compound	space group	system	method	remark	volume [Å³ per atom]	experimental value
Ga2AlSb3	Imm2, #44	biaxial ε∥ = +2.4%, (001) plane	DFT (PBE)	-	30.9	-
Zn5SSe2Te2	Imm2	-2.4% uniaxial strain along [100]	CHGNet 0.3.0 (machine-learned potential)	-	25.1	-
hexagonal diamond Si	P63/mmc	-	DFT (PBE)	-	20.4	Si (Fd-3m): volume 20.02 Å³/atom (300 K, diffraction)
Ag2CuSn	P3m1, #156	-	PET-OMat-S (machine-learned potential)	-	18.6	-
CsGeI2Br	Fmmm, #69	-	PET-OMat-S (machine-learned potential)	-	41.0	-
CsRbSc2Se4	C2/m	-1% uniaxial strain along [001]	SevenNet-0 (machine-learned potential)	-	29.1	-
ordered Ge0.5Si2Sn0.5C2	P3m1, #156	at 6 gigapascals	r²SCAN+rVV10	-	12.5	-
rock-salt ScN	-	-	DFT (PBEsol)	-	11.2	volume 10.94 Å³/atom (diffraction)
ordered Ga0.5Al0.5N	R3m, #160	ordered R3m structure with 38% unlike-atom pairs	SevenNet-0 (machine-learned potential)	-	11.2	-
tetragonal BiOBr	P4/nmm	+0.75% uniaxial strain along [100]	rev-vdW-DF2	-	21.2	unstrained BiOBr (P4/nmm): volume 20.64 Å³/atom (diffraction)
ordered Zr0.4Ti0.6N	R-3m, #166	biaxial ε∥ = +0.5%, (0001) plane	DFT (PBE)	-	10.7	-
ordered Cd0.5Hg0.5S0.5Se0.5	P3m1, #156	uniaxially strained by +0.8% along [0001]	Stillinger-Weber (force field)	-	26.5	-
FeSnN2	P3m1	-	rev-vdW-DF2	-	13.1	-
BeAl2O4	Pnma	-	SevenNet-0 (machine-learned potential)	-	8.4	volume 8.12 Å³/atom (298 K, diffraction)
ordered W0.5Mo0.5Al5	P312, #149	-	DFT (PBEsol)	-	15.1	-
Sn3S5Se	P3m1, #156	-	PET-OMAD-S+D3(BJ) (machine-learned potential)	-	21.4	-
FeSi-type RuSi	P2_13, #198	uniaxially strained by -3% along [111]	DFT (PBE)	-	13.1	-
Sr2HfTiO6	Amm2	-	MACE-MPA-0 (machine-learned potential)	-	13.4	-
ordered Mg0.5Zn0.5O	P3m1, #156	biaxial ε∥ = -1%, (0001) plane	rigid-ion Morse (force field)	-	11.8	-
VTaCSi	R3m, #160	-	DFT (PBEsol)	-	12.6	-
ordered BaZr0.5Ti0.5O3	P4/mmm, #123	uniaxially strained by +4.5% along [001]	rigid-ion Morse (force field)	doubtful	14.2	-
hawleyite (CdS)	-	at 6 gigapascals	Stillinger-Weber (force field)	-	22.8	CdS (F-43m) at ambient pressure: volume 24.81 Å³/atom (diffraction)
FeCoPtNi	Pmmm, #47	uniaxially strained by -2% along [010]	DFT-LDA	-	11.5	-
Mn6AuInC2	P4/mmm, #123	-	DFT (PBE)	-	12.4	-
4H-SiC	-	at 3 gigapascals	GFN1-xTB (tight binding)	-	11.1	SiC (24-layer polytype, R3m) at ambient pressure: volume 10.37 Å³/atom (diffraction)
CuPt-ordered GaP0.5As0.5	-	uniaxially strained by +2% along [11-20]	GFN1-xTB (tight binding)	-	23.4	-
B1 LiCl	-	biaxial ε∥ = +4.5%, (110) plane	PBE+D4	-	17.8	unstrained LiCl (Fm-3m): volume 17.00 Å³/atom (diffraction)
BaSnGe3O9	P-6c2	-	rigid-ion Morse (force field)	-	16.0	volume 15.04 Å³/atom (diffraction)
TaPtTe4	P2/m, #10	-	PBE+D3(BJ)	-	26.0	-
YLuO3	P-3m1, #164	-	DFT (PBE)	-	13.2	-
SrPd2Ge2	I4/mmm, #139	-	DFT (PBEsol)	-	19.4	-
NaScBi2Sb2	Pm	-	AM05	-	27.0	-